Calculated properties

Formula & Symmetry & System & Functional & Result & experiment \\
\hline
HfKO$_{6}$TiY & F-43m & under 8 GPa & vdW-DF & m$_{e}$* 0.51 m₀ & - \\
C$_{14}$H$_{6}$Br$_{2}$O$_{2}$ & P-1 & under 8 GPa & r²SCAN+D3(BJ) & average volume per atom 9.0 Å3/atom & C14H6Br2O2 (P-1) at ambient pressure: volume = 11.91 Å³/atom (100 K, diffraction) \\
Hf$_{2}$Ru & I4/mmm & - & PBEsol+DMFT & largest long-lived d-shell local moment in the paramagnetic state 0.086 Bohr magnetons; highest instantaneous on-site magnetic moment of the d electrons 1.458 Bohr magnetons; m*/m$_{band}$ 1.041 & - \\
MgO$_{3}$Si & P2$_{1}$/c & (100)-plane biaxial strain: +2% & DFT-LDA & m$_{e}$* 0.43 m₀ & - \\